Computed values

With r2SCAN+D3(BJ), we obtain for C4Cl3CoO4Si (R3, #146) (+1.5% uniaxial strain along [11-20], other dimensions held) a strain energy Es of 0.183 meV atom⁻¹ and a σ_uniaxial (tensile > 0) of 0.202 GPa.
Calculations on C16H10CdN4O2 (P-1) with r2SCAN+D3(BJ) yield a V/N of 10.0 Å^3/atom.
Calculations on YCr4C4 (I4/m, #87) with PBEsol+SOC yield an electronic density of states near the Fermi level (within about 0.2 eV) of 0.839 states/eV per atom, a largest local magnetic moment (spin contribution) of 0.085 μB and a highest atom-resolved orbital moment mL in absolute value of 0.003 μB.
Calculations on LuNiGa5 (P4/mmm) with MS-B86bl yield an electronic density of states near the Fermi level (within about 0.2 eV) of 0.363 states/eV per atom.
Calculations on AlB2-type ZrB2 (P6/mmm) (-1% uniaxial strain along [1-100]) with GGA-PBEsol yield a V/N of 10.0 Å^3/atom. Experiment gives unstrained ZrB2 (P6/mmm) a volume of 10.18 Å³/atom (diffraction).
With GGA-PBEsol, we obtain for NiV2S4 (C2/m) (on the lattice of NiAl2S4) a mean nearest-neighbour distance of 2.342 Å and a mean distance d_avg of the 6 nearest atoms from the V site of 2.426 Å.
With SevenNet-l3i5+D3(BJ) (machine-learned potential), we obtain for ScGeNO2 (Imma) a formation energy from the elements of -1.77 eV per atom.
With GGA-PBEsol, we obtain for LiYTi2O6 (R3, #146) (+0.5% uniaxial strain along [11-20]) (remark: doubtful) a me* of 2.14 mₑ.
With r²SCAN, we obtain for Ni2GaSnAl (P2_1/m, #11) a crystallographic density Dx of 7.401 g cm⁻³, a mean nearest-neighbour distance of 2.447 Å, a unit-cell parameter a of 4.986 Å, a lattice parameter b of 4.107 Å, a cell parameter along the c axis of 7.294 Å and a conventional-cell β of 91.03 deg.
Calculations on Mg2AgAu3Hg10 (Cm, #8) with HSE yield a V/N of 22.9 Å^3/atom.
With GGA-PBEsol, we obtain for InPbSb (R3m, #160) a V/N of 30.5 Å^3/atom.
With LDA, we obtain for RhCuZn4 (C2/m) a calculated energy band gap of 0.00 eV.